{"formula": "LaMgAlS₄", "sg": "Ama2", "xc": "r2SCAN meta-GGA", "ΔE_f [eV per atom]": -1.8}
{"formula": "Sr₂Ni₃", "sg": "P3̄m1", "case": "(0001) facet, non-spin-polarized", "xc": "DFT (PBE)", "workfunction [eV]": 2.9}
{"formula": "Lu3Zr", "sg": "I4/mmm", "case": "(112) surface", "xc": "DFT (PBE)", "workfunction [eV]": 3.6}
{"formula": "PbTh(PO₄)₂", "sg": "I4̄m2", "xc": "r2SCAN meta-GGA", "ρ [g/cm3]": 6.37, "atomisation energy per atom [eV per atom]": 5.95}
{"formula": "ThCoSi₃", "sg": "I4mm", "xc": "r2SCAN meta-GGA", "atomic volume [A^3/atom]": 16}
{"formula": "c-GaN:Mg ([Mg] = 10^15 cm⁻³, growth temperature 800 °C, anion share 1)", "xc": "r²SCAN", "acceptor ionisation energy [eV]": 0.127}
{"formula": "Li₂TiTeO₆", "sg": "Pnn2", "xc": "HSE06 hybrid DFT", "calculated energy gap [eV]": 4.2, "lab value": "band gap = 3.67 eV"}
{"formula": "TiMoRu₂As₂", "sg": "P2₁/m", "case": "(100) facet", "xc": "PET-MAD", "ΔE_ads of undissociated N₂ (relaxed and computed with an ML potential) [eV]": -0.55}
{"formula": "LiTl₂InCl₆", "sg": "Fm3̄m", "case": "(110) facet, against: GaAs", "xc": "r²SCAN+rVV10", "E_vac − E_VBM (slab's XC functional) [eV]": 7.80, "electron affinity χ at the slab's level of theory [eV]": 4.16}
{"formula": "YTh₃N₅", "sg": "P3m1", "xc": "r2SCAN meta-GGA", "ΔE_f [eV per atom]": -1.8}
{"formula": "Zr₂Al₅Sn", "sg": "P4/mmm", "case": "(101) facet", "xc": "r2SCAN meta-GGA", "workfunction [eV]": 4.3}
{"formula": "Tl2MoO4", "sg": "C2", "xc": "r2SCAN meta-GGA", "atomic volume [A^3/atom]": 20, "lab value": "Tl2MoO4 (P-3m1): volume = 19.68 Å³/atom (350 K, diffraction)"}